DFT results

According to DFT (PBEsol), ilmenite-type calcium metastannate (-3% uniaxial strain along [11-20]) has a calculated smallest direct gap of 3.365 eV.
According to HSE06 hybrid DFT, tetragonal zircon bismuth orthovanadate (I4_1/amd) has a calculated smallest direct gap of 3.876 eV.
At the DFT (PBEsol) level, orthorhombic Y4CS2 (Cmmm) shows a lowest optical phonon at the zone centre (negative if imaginary) of 121.1 cm⁻¹, an electron-phonon coupling constant λ of 0.249 and an electrons' mean free path at 300 K of 7.426 nm.
At the MACE-MPA-0 (machine-learned potential) level, rhombohedral MgMn2Zn4O7 (R3m) (remark: not the ground state) shows an elastic constant C44 of 27.18 GPa, a Poisson's ratio (Hill average) of 0.367, a longitudinal speed of sound in a polycrystal of 5.921 km/s, a transverse speed of sound in a polycrystal of 2.711 km/s and an elastic Debye temperature of 388.2 K.
At the DFT (PBEsol) level, CsRb2Ir3Te6 (Cm) shows a volume of 29.2 Å³/atom.
According to PET-OMat-S (machine-learned potential), cubic NbNi2 (Fd-3m) has an energy of formation of -0.18 eV/atom.
When MnB (Cmcm) is measured, the saturation moment per atom is 0.77 μB (10 K, vibrating-sample magnetometry). At the DFT (PBEsol) level, orthorhombic manganese monoboride (MnB) (Cmcm) shows a net moment of 0.81 μB/atom.
At the DFT (PBEsol) level, monoclinic Na2SnZrSe3S (Pm) shows a bulk modulus of 40 GPa.